Compound, Space group, Case, Theory, Remark, Result, measured
sulfur, Cmme, -, BEEF-vdW, without LO-TO splitting, highest-frequency Γ mode without LO–TO splitting 717 cm^-1, "S (orthorhombic (rhombic), Fddd): highest zone-centre phonon 473 cm⁻¹ (polycrystal, 300 K, Raman-active Ag internal mode, Raman scattering)"
Tl2HSI, P4mm, -, HSE06, -, formation enthalpy -0.46 eV per atom, -
Ti3Cu4, I4/mmm, -, HSE06, -, density of states within about 0.2 eV of the Fermi energy 0.305 states/eV per atom; spin polarization ratio near the Fermi energy -3.99 %; maximum local spin moment 0.569 μB, "ordered moment 0.17 μB (single crystal, for Ti, 5 K, single-crystal neutron diffraction)"
ordered SrBr1.75Cl0.25, P-43m, -, r2SCAN, -, average electron effective mass 0.33 m_e, -
ordered Sn0.125Si0.875, I-42m, in the GeSi7 lattice, HSE06, -, calculated lowest direct bandgap 1.086 eV, -
Y2Rh2In, Immm, -, HSE06, -, formation enthalpy -0.96 eV per atom, -
NbVFe, Imma, -, PET-OMat-S (machine-learned potential), -, average volume per atom 14.1 A^3/atom, -
CaCd2ZnSe4, R3m, -, evGW0@PBEsol, -, calculated lowest direct bandgap 1.782 eV, -
ScPdPtSn, F-43m, -, PBEsol, without LO-TO splitting, highest-frequency Γ mode without LO–TO splitting 212 cm^-1, -
Cu2InGaTe2Se2, P1, -, PBEsol, without LO-TO splitting, highest-frequency Γ mode without LO–TO splitting 224 cm^-1, -
Sc2In2YN5, R-3m, -, r2SCAN, -, reciprocal of the direction-averaged inverse hole effective mass 0.435 m_e, -
TiPd, P4/mmm, -, PBEsol+SOC, -, density of states within about 0.4 eV of the Fermi energy 1.293 states/eV per atom, -
In3Al2GaP5Bi, Cm, -, HSE06, -, reciprocal of the direction-averaged inverse hole effective mass 0.206 m_e; alloy formation enthalpy from the Cm parent compounds In3Al3P5Bi and In3Ga3P5Bi 1.091 meV per atom, -
Ti2NbAl9, P-3m1, -, LDA, -, formation enthalpy -0.36 eV per atom, -
ZnAl2SiP4, I-42m, -, HSE06, -, lowest zone-center optical phonon frequency (negative if imaginary) 122.4 cm^-1, -
TaNb2Pt3, P4/mmm, -, HSE06, -, density of states within about 0.2 eV of the Fermi energy 0.431 states/eV per atom, -